{"formula": "chalcopyrite MgSiAs2", "sg": "I-42d", "case": "(110) surface, 4.2 Å film", "xc": "GGA-PBEsol", "ionization potential [eV]": 5.39}
{"formula": "TiGeO4", "sg": "Cmmm, No. 65", "case": "(010) surface plane, t_film = 6.5 Å", "xc": "LAK", "ionization potential [eV]": 8.27}
{"formula": "rhombohedral antimony selenide", "sg": "R-3m, No. 166", "case": "freestanding sheet, 2 layers thick", "observed": "Sb2Se3 (orthorhombic, Pbnm setting, Pnma): ionisation energy = 5.13 eV ((100) face, XPS valence band edge and secondary electron cut-off)", "xc": "HSE06+D3(BJ)", "remark": "doubtful: the step to a band edge, which was taken from another method's bands, may not hold here", "ionization potential [eV]": 5.36}
{"formula": "zinc-blende aluminum phosphide", "sg": "F-43m, No. 216", "case": "(110) surface plane, t_film = 11.7 Å", "xc": "PBE+D3(BJ)", "ionization potential [eV]": 5.72}
{"formula": "Ga4SeS3", "sg": "Cm, No. 8", "case": "freestanding sheet, 2 layers thick", "xc": "rev-vdW-DF2", "remark": "doubtful", "ionization potential [eV]": 6.07}
{"formula": "InSbTe3", "case": "freestanding sheet", "xc": "GGA-PBEsol", "remark": "doubtful", "ionization potential [eV]": 4.84}
{"formula": "PbSnOF2", "sg": "Pmmn, No. 59", "case": "(100) surface plane, t_film = 11.9 Å", "xc": "PBE+D3", "ionization potential [eV]": 5.88}
{"formula": "NaNCO", "sg": "R3m", "case": "(11-20) surface, 3.5 Å film", "xc": "HSE06@PBE", "ionization potential [eV]": 7.63}